Calculated properties

Task: estimate the PET-OMAD-S (machine-learned potential) result for Pt2Ga3 (P-3m1).
Answer: atomic volume 16.3 Å3/atom
In the lab, it shows a volume of 15.95 Å³/atom (diffraction).

Task: estimate the PBEsol result for Na2HgS2 (I4/mmm).
Answer: atomic volume 25.6 Å3/atom

Task: estimate the PET-MAD-S 1.6 (machine-learned potential) result for perovskite MgCNi3 (remark: without LO-TO splitting).
Answer: highest phonon wavenumber at q = 0 (without LO–TO splitting) 600 cm^-1

Q: What does PBEsol give for zinc blende AlP (F-43m)?
A: The direction-averaged hole mass m_h (harmonic mean) is 0.342 m_0, the VRH shear modulus G is 45.99 GPa, the Young's modulus E in the Hill approximation is 117.3 GPa, the C11 is 128.3 GPa and the C12 is 66.15 GPa.

Task: estimate the PBE result for the aluminum yttrium oxide AlYO3 (P3m1).
Answer: atomic volume 12.7 Å3/atom
Measurements on AlYO3 (P63/mmc) find a volume of 12.34 Å³/atom (diffraction).

Q: What does PET-OMAD-S (machine-learned potential) give for TiTaVAl5 (P4/mmm)?
A: The E_form is -0.29 eV atom⁻¹.

Q: What does PET-OMAD-S (machine-learned potential) give for the yttrium boride YB6 (Pm-3m) (under 5 GPa pressure)?
A: The atomic volume is 9.4 Å3/atom.

Q: What does PBEsol give for CsCl-type LiAg (remark: without LO-TO splitting)?
A: The highest phonon wavenumber at q = 0 (without LO–TO splitting) is 343 cm^-1.

Q: What does PBE give for the lithium hydride LiH (Fm-3m)?
A: The speed of sound (longitudinal, polycrystalline) is 10.65 km/s, the transverse acoustic velocity v_T in polycrystalline form is 7.204 km/s and the Debye characteristic temperature from elastic data is 1168 K.
Experimentally, it has a longitudinal speed of sound of 10.05 km/s (polycrystal, 298 K, 7Li isotope, ultrasound), a transverse speed of sound of 6.7 km/s (polycrystal, 298 K, 7Li isotope, shock waves) and a Debye temperature of 953 K (0 to 300 K, calorimetric, 7LiH, average over temperature range).

Q: What does PBE give for L12 Ni3Ge?
A: The average Fermi velocity is 1.580 10⁵ m/s.

Q: What does HSE06@PBE give for the magnesium antimonide Mg3Sb2 (P-3m1) (under 3 GPa pressure)?
A: The calculated band-gap energy is 0.56 eV.
In experiments on Mg3Sb2 (hexagonal, P-3m1) at ambient pressure, the band gap is 0.82 eV.

Task: estimate the PET-OMAD-S (machine-learned potential) result for Pb2STe (R-3m).
Answer: atomic volume 29.4 Å3/atom

Q: What does r²SCAN give for intermetallic BaLi (Pm-3m)?
A: The bulk resistivity at room temperature is 35.2 micro-ohm cm.

Task: estimate the RPBE result for CsCl-type MgPd (Pm-3m) (+2% isotropic strain within the (001) plane).
Answer: mean density of states in a window of roughly ±0.2 eV centred on E_F 0.349 states/eV per atom, isotropically averaged Drude plasma energy 7.113 eV, in-plane Drude plasma frequency 7.686 eV, Drude ħω_p (c-axis component) 5.798 eV, orientationally averaged ρλ figure of merit 10.11 10⁻¹⁶ Ω m² and ρ_0λ within the basal plane 8.599 10⁻¹⁶ Ω m²

Q: What does LDA give for alpha-AgGaO2 (R-3m)?
A: The atomic volume is 11.7 Å3/atom.
Measurements on AgGaO2 (Pna21) find a volume of 13.59 Å³/atom (293 K, diffraction).

Task: estimate the PBEsol result for the scandium copper sulfide ScCuS2 (P3m1) (uniaxial strain ∥ [0001]: +1.6%, transverse dimensions constant).
Answer: average nearest-neighbor distance ⟨d_NN⟩ 2.339 Å, shortest S nearest-neighbour distance 2.265 Å and longest S bond length in the first coordination shell 2.536 Å

Q: What does PBEsol give for AlB2N2P (I-4m2)?
A: The conduction-band effective mass is 0.33 m_0.

Task: estimate the PBE result for the gallium aluminum antimonide GaAl3Sb4 (P3m1).
Answer: direction-averaged hole mass m_h (harmonic mean) 0.117 m_0

Q: What does PBEsol give for SnSi3 (P3m1)?
A: The bulk elastic modulus is 73 GPa.

Q: What does PW91 give for NbWC (Pmn21)?
A: The mean density of states in a window of roughly ±0.2 eV centred on E_F is 0.443 states/eV per atom.

Q: What does PBEsol give for LuNi2 Laves phase (Fd-3m)?
A: The electron-phonon coupling constant λ is 0.184 and the mean free path of electrons at 300 K is 7.620 nm.

Task: estimate the r²SCAN result for SnSiO4 (I-4) (remark: doubtful).
Answer: direction-averaged hole mass m_h (harmonic mean) 4.651 m_0

Task: estimate the LDA result for ScB2C2 (P4/mbm) (in the unit cell of YB2C2).
Answer: mean density of states in a window of roughly ±0.2 eV centred on E_F 0.217 states/eV per atom

Q: What does LDA give for the tungsten vanadium nitride WVN (R3m)?
A: The E_form is -0.91 eV atom⁻¹.